Computed values

Formula	Space group	Case	Method	Remark	Result	measured
TaSiC2	P3m1	+1.5% axial strain in the [0001] direction	PET-OMAD-S (machine-learned potential)	-	mean atomic volume 12.3 Å³ per atom	-
ScAlN2	P-3m1	-	PET-OMat-S (machine-learned potential)	-	formation energy from the elements -1.54 eV atom⁻¹	-
HfZrO4	P-4m2	(001)-plane biaxial strain: +1.5%, cell clamped out of plane	PBEsol	-	E(ε) − E(0) 8.762 meV/atom; mean in-plane stress σ∥ (positive = tensile) 8.648 GPa	-
zinc-blende AlAs	-	biaxially strained by -0.75% in the (001) plane	PBE	-	frequency of the lowest Γ-point optical mode (negative values denote imaginary frequencies) 348.7 1/cm; orientationally averaged electronic relative permittivity εr,∞ 9.511	unstrained AlAs (zincblende, F-43m): electronic permittivity 8.16
Li2OsFeN6	R-3	at p = 4 GPa	PBE	-	net spin moment 0.00 μ_B/atom	-
Zn2PBr	R3m	-1% biaxial strain in the (0001) plane	PBE+D3(BJ)	-	frequency of the lowest Γ-point optical mode (negative values denote imaginary frequencies) 54.03 1/cm	-
Co3Au3Sn2	Pmm2	-	PBEsol	-	net spin moment 0.51 μ_B/atom	-
InGaP2	P3m1	biaxially strained by -1.5% in the (10-10) plane	PBE	-	unit cell dimension c 19.62 Å; theoretical density 4.421 g/cc; average nearest-neighbour interatomic distance 2.421 Å; shortest In–neighbor distance in the first coordination shell 2.509 Å; maximum first-shell In–neighbour separation r_max 2.549 Å; relative change in the (10-10) interplanar spacing 1.011 %	-
3C-Ag	-	-	PBE	-	mean atomic volume 17.8 Å³ per atom	volume 16.87 Å³/atom (diffraction)
TaNbV2O10	Pm	-	RPBE+U	doubtful	conduction-band effective mass 1.70 m_e	-
Ca3NAs	Pm-3m	on the lattice of Ca3NP	r2SCAN	-	computed energy band gap 1.04 eV	-
LaCuPb	P6_3/mmc	-	PBEsol	-	length of lattice vector a 4.622 Å; unit cell dimension c 8.032 Å; theoretical density 9.156 g/cc; average nearest-neighbour interatomic distance 2.892 Å	-